r2SCANh gives GeOS [I2₁2₁2₁, No. 24] a ΔHf of -1.0 eV atom⁻¹.
r2SCAN gives B₂BeMgO₇Si [R3, No. 146] a ΔHf of -2.8 eV atom⁻¹.
r2SCAN+U predicts that InO₄W [C2/m, No. 12] has a ΔHf of -2.0 eV atom⁻¹.
r2SCAN predicts that tritungsten carbide [R3̄c, No. 167] has a ΔHf of 0.1 eV atom⁻¹.
r2SCAN+rVV10 predicts that orthorhombic silicon diarsenide has a ΔHf of -0.1 eV atom⁻¹. Experimentally, it has a formation enthalpy of -11.1 kJ/mol (298 K, direct synthesis drop calorimetry).
r2SCAN predicts that Hf4C3N [Pm-3m] has a ΔHf of -1.4 eV atom⁻¹.
PBEsol predicts that K2LiAsO4 [P21/c] has a ΔHf of -1.8 eV atom⁻¹.
HSE06+D3 predicts that P₂STe₂ [R3̄m, No. 166] has a ΔHf of 0.1 eV atom⁻¹.
rev-vdW-DF2 gives Ge₂PdRb₆S₈ [P1̄, No. 2] a ΔHf of -1.0 eV atom⁻¹.
r2SCAN gives TiNb2B [Cmcm] a ΔHf of -0.4 eV atom⁻¹.
r2SCAN predicts that BO₃Sb [R3̄c, No. 167] has a ΔHf of -1.8 eV atom⁻¹.
r2SCAN gives hafnium carbodiimide [Pbcn, No. 60] a ΔHf of -0.6 eV atom⁻¹.
PBEsol predicts that B₂C₂Y [Pbam, No. 55] has a ΔHf of -0.5 eV atom⁻¹.
PBEsol gives DyHfRu₃Sc [P4mm, No. 99] a ΔHf of -0.5 eV atom⁻¹.
HSE06 gives SrSnIr2O6 [C2/m] a ΔHf of -1.4 eV atom⁻¹.
r2SCAN gives TiZr [Amm2, No. 38] a ΔHf of 0.0 eV atom⁻¹.
r2SCAN+U gives barium molybdate [P2₁/c, No. 14] a ΔHf of -2.6 eV atom⁻¹. Measurements on BaMoO4 (I41/a) find a formation enthalpy of -373.8 kcal/mol (298 K).
HSE06 gives MgO [Fm-3m] a ΔHf of -2.8 eV atom⁻¹. Measurements on MgO (Fm-3m) find a formation enthalpy of -603 kJ/mol (from combustion enthalpy of the element).
HSE06 predicts that pyrochlore calcium pyrotantalate has a ΔHf of -3.1 eV atom⁻¹.
HSE06+D3 predicts that Bi2Te3 [Immm] has a ΔHf of -0.1 eV atom⁻¹. In the lab, Bi2Te3 (R-3m) shows a formation enthalpy of -77.4 kJ/mol (298 K).
r2SCAN gives Ti4V3SbO18 [P1] a ΔHf of -2.7 eV atom⁻¹.
r2SCAN gives AsBO₃ [P2₁2₁2₁, No. 19] a ΔHf of -1.9 eV atom⁻¹.
r2SCAN predicts that AlIr₇ [Fm3̄m, No. 225] has a ΔHf of -0.2 eV atom⁻¹.
r2SCAN predicts that TaBe2C2 [P-3m1] has a ΔHf of -0.4 eV atom⁻¹.